PtS3Se3Sn2 (P3m1), P = 3 GPa by CAM-B3LYP => calculated lowest direct bandgap 4.324 eV
Ag2O6SnW (R3) by DFT-LDA => calculated lowest direct bandgap 1.345 eV
Cr4CuInSe8 (F-43m), up-up-down-down magnetic structure by GGA-PBEsol => calculated lowest direct bandgap 0.315 eV
C10H5F5Fe (P2_1/m), P = 3 GPa by SOGGA11-X => calculated lowest direct bandgap 7.168 eV
O3Sc2 (P6_3mc), P = 12 GPa by B1WC => calculated lowest direct bandgap 3.199 eV, median optical transition energy 8.703 eV [measured: O3Sc2 (cubic, Ia-3) at ambient pressure: band gap = 6.0 eV]
BaPbHgO2Cl2 (Cm), on the lattice of BaPbHgO2Br2 by DD-r²SCANH => calculated lowest direct bandgap 5.351 eV
AlGaIn6O8Pt (F-43m) by HSE06 hybrid DFT => calculated lowest direct bandgap 1.822 eV
BrI3La2O4Y2 (I4mm) by DSH => calculated lowest direct bandgap 5.548 eV
GeLi4S6Si (Cm), biaxially strained by +3% in the (001) plane, cell otherwise fixed by RS-DDH => calculated lowest direct bandgap 2.939 eV
Ga2In2PSb3 (P3m1), biaxially strained by -2.4% in the (0001) plane, cell otherwise fixed by r²SCANh (remark: doubtful) => calculated lowest direct bandgap 0.222 eV
C4F6 (R-3m), at 4.5 GPa by HSE06+D3 => calculated lowest direct bandgap 7.536 eV
ScGa2AlN4 (Pm) by GW (G0W0@PBE) => calculated lowest direct bandgap 3.916 eV
Br2Cl2Ge (C2/c) by PBEsol+D3 => calculated lowest direct bandgap 2.682 eV
Ag2CO3 (P2_1/m), +2% [001] uniaxial strain by MGGAC => calculated lowest direct bandgap 1.713 eV
B3N2P (Fmm2) by HSE06+D3(BJ) => calculated lowest direct bandgap 1.508 eV, median optical transition energy 6.215 eV
thortveitite-type As2Mg2O7, -1% [010] uniaxial strain by HSE06 hybrid DFT => calculated lowest direct bandgap 5.414 eV, directionally averaged hole effective mass (harmonic mean) 1.298 m_e, median optical transition energy 12.63 eV
C6H10N2O4 (Ibam), at 1.5 GPa by r²SCAN+D3(BJ) => calculated lowest direct bandgap 1.690 eV
In2AlPAs2 (P3m1), at 3 GPa by HSE12s => calculated lowest direct bandgap 1.479 eV
I6In2NaY (R3) by r²SCANh => calculated lowest direct bandgap 3.652 eV
NO2 (P-1), P = 1.5 GPa by HSE06+D3 => calculated lowest direct bandgap 4.145 eV
Cd2AlNS2 (Cmc21) by evGW0@PBEsol => calculated lowest direct bandgap 2.608 eV
SnPt3Se8 (C2/m), +1.12% shear strain between [010] and [100] by DFT-LDA (remark: doubtful: the gap is so narrow that the bands may be crossed or inverted) => calculated lowest direct bandgap 0.532 eV
CaCl6Li2Pb (R3), +3% [0001] uniaxial strain by HSE06 hybrid DFT => calculated lowest direct bandgap 5.407 eV, strain energy E_s 1.978 meV atom⁻¹, stress along the uniaxial loading direction (positive for tension) 0.650 GPa
C22F14 (C2/m), P = 2 GPa by rVV10 => calculated lowest direct bandgap 2.124 eV [measured: C22F14 (P21/c): band gap = 2.5 eV (film, 10 nm)]